DFT results

Formula	Symmetry	Functional	Remark	Enthalpy of formation [eV per atom]	observed
orthorhombic Zn₃La₂Si	Fmmm	HSE06	-	-0.53	-
orthorhombic Pt₆MnMg₅	Immm	HSE06	not the ground state	-0.96	-
orthorhombic Cu₃NiCo	Imm2	PBEsol	-	0.11	-
orthorhombic Ga₂Cu₃Ni₃	Pmmm	PBEsol	-	-0.26	-
orthorhombic AsOF	Pnma	RPA@r2SCAN	doubtful: it includes the strain energy of another functional's geometry	-1.66	-
orthorhombic Ni₇PtCoFe₃	Pmm2	optB86b-vdW	doubtful: it includes the strain energy of another functional's geometry	-0.09	-
orthorhombic SnAu	Immm	r2SCAN	doubtful: it relaxed to a cell whose proportions differ from the given one's by over 8%	-0.09	SnAu (P63/mmc): formation enthalpy = -30.5 kJ/mol (at 273 K, by metal solution calorimetry)
cubic CuZr₃	Pm3̄m	r2SCAN	-	0.07	-
orthorhombic CuPd₂Zr₃	Cmmm	optB88-vdW	-	-0.46	-
rhombohedral NbLa₂KO₆	R3	r2SCAN	-	-3.25	-
rhombohedral Pb₃BeTe₃S	R3m	PET-OMAD-S (machine-learned potential)	-	-0.25	-
tetragonal MgCaSb	I4/mmm	HSE06	doubtful: it includes the strain energy of another functional's geometry	-0.82	-
cubic NiMnFe₂	Fm3̄m	SevenNet-l3i5 (machine-learned potential)	-	-0.01	-
InCu2Sb	P4/mmm	r2SCAN	-	0.21	-
cubic Sn₇Pd₃	Im3̄m	PET-OMat-S (machine-learned potential)	-	-0.29	-
monoclinic V₂CuS₆	C2/m	PET-OMat-S (machine-learned potential)	doubtful: it includes the strain energy of another functional's geometry	-0.48	-
MgCd2F6	P-31m	PBEsol	-	-2.54	-
Au4Zn5	I4/mmm	r2SCAN	-	-0.16	-
tetragonal Sr₃Ge₂O₇	I4/mmm	PBEsol	-	-2.47	-
tetragonal CrMg₄STe₄	I4̄	mBEEF	doubtful: it includes the strain energy of another functional's geometry	-0.94	-
orthorhombic Zn₂KF₅	Immm	PBEsol+D3	doubtful: it includes the strain energy of another functional's geometry	-2.59	-
tetragonal CoNb₂	I4/mcm	HSE06	doubtful: it includes the strain energy of another functional's geometry	0.03	-
Mo4SeTe7	P3m1	rev-vdW-DF2	-	-0.27	-
hexagonal MnHfC	P6̄2m	LDA	doubtful: it includes the strain energy of another functional's geometry	-0.46	-